Simulation summary

the Hf-In compound Hf3In (Pm-3n) (pressurized to 6 GPa) was studied in HSEsol+SOC, where its atomic volume equals 20 Å3/atom.
Within HSEsol, L21 FeCo2Ge is found to have a DOS near EF (about ±0.2 eV) of 0.116 states/eV per atom, a spin polarization ratio near the Fermi energy of 100 % and a maximum atom-resolved spin moment of 3.291 μ_B.
Within PBEsol+D3, Rb2SrO2 (P-3m1) (remark: doubtful: it relaxed to a cell whose proportions differ from the given one's by over 8%) is found to have a formation enthalpy of -1.9 eV per atom.
Within WC, Cd4SSe2Te (P-4m2) is found to have a hole effective mass (harmonic mean over directions) of 0.161 m_e.
the Mo-W-Ru compound Mo3W2Ru (P4/mmm) was studied in DFT (PBEsol), where its product of resistivity and electron mean free path in the ab plane equals 7.315 10⁻¹⁶ Ω m², its ρλ along the c-axis equals 10.65 10⁻¹⁶ Ω m², its Hill-averaged Poisson ratio equals 0.327, its polycrystalline longitudinal sound velocity equals 5.721 km s⁻¹, its S-wave velocity of the polycrystalline material equals 2.902 km s⁻¹ and its θD from the mean sound velocity equals 390.8 K.
Within hybrid DFT (HSE06), Ca3As2P (P-62m) (uniaxially strained by +0.75% along [0001]) is found to have a lowest optical phonon frequency at Γ (imaginary shown as negative) of 90.99 cm^-1.
GeIBr2 (C2/m) (pressurized to 6 GPa) was studied in optB88-vdW, where its atomic volume equals 29 Å3/atom.
RhSn (P63/mmc) was studied in hybrid DFT (HSE06) (remark: without LO-TO splitting), where its ω_max(Γ) equals 213 cm^-1.
Within DFT (r2SCAN), the Ti-Zn compound TiZn5 (Cmmm) is found to have a computed VBM–CBM gap of 0.0 eV.
ZrTiSi2O8 (Immm) was studied in TPSS, where its computed VBM–CBM gap equals 1.4 eV.
Within mBEEF, V2CIn (P63/mmc) is found to have a DOS near EF (about ±0.2 eV) of 0.659 states/eV per atom.
Cd2Si2AsP3 (C2) was studied in evGW@r2SCAN, where its computed VBM–CBM gap equals 1.9 eV.
the Hf-Ti-Pd compound HfTi3Pd2 (P4mm) was studied in DFT (PBEsol), where its DOS near EF (about ±0.2 eV) equals 0.659 states/eV per atom, its G_Hill equals 61.41 GPa, its E_VRH equals 162.5 GPa, its stiffness matrix element C11 equals 232.5 GPa, its stiffness matrix element C12 equals 102.7 GPa and its stiffness matrix element C13 equals 132.2 GPa.
Within GFN1-xTB (tight binding), ε-Ti2N (P42/mnm) (+0.75% uniaxial strain along [110]) is found to have a lowest optical phonon frequency at Γ (imaginary shown as negative) of -139.7 cm^-1.
Within r2SCAN+SOC, BaRhZn2 (R-3m) is found to have an atomic volume of 23 Å3/atom.
Within PET-MAD-S 1.6 (machine-learned potential), PbSi2Ge2 (Cm) (remark: without LO-TO splitting) is found to have an ω_max(Γ) of 396 cm^-1.
ZrCuSiP (P4/nmm) was studied in rMS-RPBEl, where its DOS near EF (about ±0.2 eV) equals 0.163 states/eV per atom.
CaC2N2Se2 (C2/c) was studied in DFT (PBEsol), where its static εr equals 9.
the Ti-Rh-Au compound TiRhAu (C2/c) was studied in hybrid DFT (HSE06), where its lowest optical phonon frequency at Γ (imaginary shown as negative) equals 62.06 cm^-1.
Hf3Nb3Au2 (R32) was studied in hybrid DFT (HSE06), where its formation enthalpy equals -0.2 eV per atom.
Within DFT (PBEsol), the strontium calcium iridium germanide SrCaIr4Ge4 (Cmmm) (biaxial ε∥ = +1%, (001) plane) is found to have an atomic volume of 18 Å3/atom.
the cesium indium chloride CsInCl2 (R-3m) was studied in PET-MAD-S 1.6 (machine-learned potential), where its formation enthalpy equals -1.6 eV per atom.
Within DFT (PBEsol), LiAsSe2 (R3m) is found to have a stiffness matrix element C44 of -0.15 GPa.
Within DFT-LDA, the tantalum vanadium carbide Ta3VC2 (Pm) is found to have a DOS near EF (about ±0.2 eV) of 0.346 states/eV per atom.
the Hf-Ag compound HfAg5 (P4/mmm) (biaxial ε∥ = -1%, (001) plane) was studied in DFT (PBEsol) (remark: without LO-TO splitting), where its ω_max(Γ) equals 174 cm^-1.
Within DFT (PBEsol), the aluminum niobium oxide AlNbO4 (Cmmm) is found to have an incompressibility of 221 GPa.
LiCNS (R3m) was studied in hybrid DFT (HSE06), where its computed VBM–CBM gap equals 5.6 eV.
Ir2Ni4In2BC (I4/mmm) was studied in SOGGA, where its DOS near EF (about ±0.4 eV) equals 0.515 states/eV per atom and its Γ-point frequency of the computational cell's topmost phonon branch equals 881.6 cm^-1.
Within revPBE0, Mo2SSeTe2 (R3m) (+1.2% biaxial strain in the (0001) plane) is found to have a computed minimum direct band gap of 1.993 eV.
the Ru-Pd compound RuPd5 (P-62m) was studied in DFT (r2SCAN), where its a equals 4.747 Å, its length of lattice vector c equals 4.514 Å, its theoretical density equals 11.94 g/cm³, its mean distance to the closest neighbouring atom equals 2.713 Å, its minimum distance from Pd to its nearest neighbors equals 2.687 Å and its largest Pd–ligand distance in the first coordination shell equals 2.768 Å.
the magnesium zinc oxide MgZnO2 (P-6m2) (pressurized to 3 GPa) was studied in DFT-LDA, where its computed minimum direct band gap equals 1.968 eV. Measurements on MgZnO2 (alloy, P63mc) find a band gap of 4.5 eV (film).
Within WC, the chromium gallium vanadium oxide CrGaV2O8 (C2/m) is found to have an electron effective mass of 1.19 m_e.